DFT results

MS1 predicts that tetragonal Hf$_{3}$TaC$_{4}$ (P4/mmm) has a formation energy from the elements of -0.9 eV atom⁻¹.
DD-r2SCANH predicts that tetragonal RbNa$_{2}$BN$_{2}$ (I4/mmm) has a theoretical smallest direct gap of 5.074 eV.
r2SCAN+D3(BJ) predicts that trigonal ZrNb$_{3}$S$_{8}$ (P-3m1) has a theoretical band gap E$_{g}$ of 0.0 eV.
r2SCAN predicts that kesterite Cu$_{2}$ZnSnSe$_{4}$ (I-4) (+1% biaxial strain in (100), no Poisson relaxation) (remark: doubtful: the gap is so narrow that the bands may be crossed or inverted) has a theoretical band gap E$_{g}$ of 0.0 eV. In the lab, unstrained Cu2ZnSnSe4 (I-4) shows a band gap of 1.0 eV.
PBEsol gives tetragonal La$_{8}$AgAuAl$_{2}$ (I4/mmm) ([100]–[001] shear strain: +1.5%) (remark: without LO-TO splitting) a top zone-centre optical mode of 225 1/cm.
HSE06 predicts that hexagonal Zn$_{3}$N$_{2}$ (P6$_{3}$/mmc) has a theoretical smallest direct gap of 0.571 eV. Measurements on Zn3N2 (cubic anti-bixbyite, Ia-3) find a band gap of 1.15 eV (film, optical transmittance and reflectance).
LDA gives monoclinic W$_{5}$Ti$_{3}$ (Pm) a DOS near E$_{F}$ (about ±0.2 eV) of 1.014 states/eV per atom.
HSE06 gives InGa4P3As2 (R3m) (+1.5% uniaxial strain along [11-20]) a lowest Γ-point phonon frequency excluding acoustic modes (imaginary reported as negative) of 45.83 1/cm.
PBEsol gives hexagonal Y$_{2}$O$_{3}$ (P-3m1) (biaxial ε$_{∥}$ = +0.8%, (0001) plane) an atomic volume of 13 Å3/atom. In experiments on unstrained Y2O3 (Ia-3), the volume is 15.07 Å³/atom (298 K, diffraction).
SevenNet-0 (machine-learned potential) predicts that MgLaCu2Zn2 (P-3m1) has a lowest Γ-point phonon frequency excluding acoustic modes (imaginary reported as negative) of 69.86 1/cm.
r2SCAN gives orthorhombic NaLiMg$_{2}$B$_{2}$N$_{4}$ (C222) a direction-averaged hole mass m$_{h}$ (harmonic mean) of 1.317 m₀, a highest zone-center phonon frequency of the computed cell of 1735 1/cm and an energy of mixing ΔE$_{mix}$ (reference states: LiMgBN$_{2}$ and NaMgBN$_{2}$, both in space group I-4m2) of -2.695 meV atom⁻¹.
PBEsol predicts that Ta4Au (Fmmm) (remark: without LO-TO splitting) has a top zone-centre optical mode of 162 1/cm.
MS0 predicts that KOsF6 (R-3) has a formation energy from the elements of -2.1 eV atom⁻¹.
r2SCAN gives hexagonal Zr$_{2}$NS (P6$_{3}$/mmc) (cell parameters taken from Zr$_{2}$CS) a DOS near E$_{F}$ (about ±0.2 eV) of 0.407 states/eV per atom.
HSE06 gives Hf2SnZrSe8 (P3m1) a theoretical band gap E$_{g}$ of 1.0 eV.
r2SCAN+D3(BJ) predicts that orthorhombic K$_{4}$SiGeP$_{4}$ (I222) ([001] axis strained uniaxially by +1%) has a theoretical smallest direct gap of 1.745 eV.